hexagonal COV2 (space group P-6m2, No. 187) was studied in PBEsol, where its formation energy per atom equals -1.34 eV atom⁻¹.
ilmenite-type lithium tantalate was studied in PBE0@PBE, where its computed energy band gap equals 6.94 eV. As measured, LiTaO3 (R3c) has a band gap of 4.53 eV (powder, diffuse reflectance).
Cd2ZnF6 (space group Immm) was studied in HSE06@PBE, where its computed smallest valence-to-conduction band gap at the same k-point equals 5.211 eV.
Within PET-OMat-S (machine-learned potential), cubic PTO (remark: without LO-TO splitting) is found to have an ω_max(Γ) of 461 1/cm. Experiment gives PbTiO3 (tetragonal perovskite, P4mm) a highest zone-centre phonon of 626.8 cm⁻¹ (ceramic, 300 K, unpolarised Raman).
orthorhombic Ag3Sn2Zn3 (space group Pmm2, No. 25) was studied in r²SCAN, where its computed energy band gap equals 0.00 eV.
Within PBEsol, trigonal C2SiZr (space group P3m1, No. 156) (on the lattice of TiSiC2) is found to have a computed energy band gap of 0.39 eV.
V4SeTe7 (space group P3m1) was studied in rev-vdW-DF2, where its cell volume per atom equals 24.5 Å³/atom.
monoclinic O6SnTi2 (space group C2, No. 5) (+1% biaxial strain in the (001) plane) was studied in r²SCAN, where its total energy per atom referenced to zero strain equals -0.127 meV atom⁻¹ and its direction-averaged in-plane stress σ_ip (positive for tension) equals 0.263 GPa.
Within PBE+rVV10L, L12 InPt3 is found to have a near-Fermi-level density of states (DOS, window half-width ≈ 0.2 eV) of 0.779 states/eV per atom and a mean magnitude of the group velocity on the Fermi surface of 3.826 10⁵ m/s.
Within PBE, rhombohedral OSeSr2 (space group R-3m, No. 166) is found to have a density of 4.709 g cm⁻³, a mean nearest-neighbour distance of 2.809 Å, a unit-cell edge length a of 4.036 Å, a length of lattice vector c of 20.26 Å and a Se-site bond length averaged over the 6 nearest neighbours of 3.039 Å.
Within PBEsol, spinel magnesium gallate (at 6 GPa) is found to have a computed smallest valence-to-conduction band gap at the same k-point of 3.517 eV.
Within revPBE, cubic BiKO6Ti2 (space group Fm-3m, No. 225) (remark: doubtful) is found to have a hole effective mass m_h* harmonically averaged over directions of 1.408 m₀.
HfWO5 (space group Pmn21) was studied in HSE06@PBE, where its computed energy band gap equals 2.58 eV.
Within PET-OMat-S (machine-learned potential), monoclinic GeNi4Si3 (space group P21, No. 4) (remark: doubtful: it relaxed to a cell whose proportions differ from the given one's by over 8%) is found to have a Hill-averaged shear modulus G_H of 59.12 GPa, a Young's modulus E in the Hill approximation of 157.5 GPa, a Poisson's ratio ν_H in the Hill approximation of 0.332, a polycrystalline longitudinal sound velocity of 6.007 km s⁻¹, a transverse acoustic velocity v_T in polycrystalline form of 3.014 km s⁻¹ and a θ_D from the mean sound velocity of 433.8 K.
Within LDA, monoclinic manganese(II) pyrophosphate (space group P21/c, No. 14) (-1.6% biaxial strain in the (001) plane) (remark: not the ground state) is found to have a unit-cell edge length a of 4.432 Å, a lattice constant b of 9.952 Å, a length of lattice vector c of 5.405 Å, a density of 3.984 g cm⁻³, a mean nearest-neighbour distance of 1.622 Å and a smallest first-neighbour distance of manganese of 2.038 Å. As measured, unstrained Mn2P2O7 (C2/m) has a density of 3.71 g/cm³.
Within LDA, Se (space group P3121) is found to have a cell volume per atom of 22.9 Å³/atom. Experiment gives it a volume of 27.26 Å³/atom (diffraction).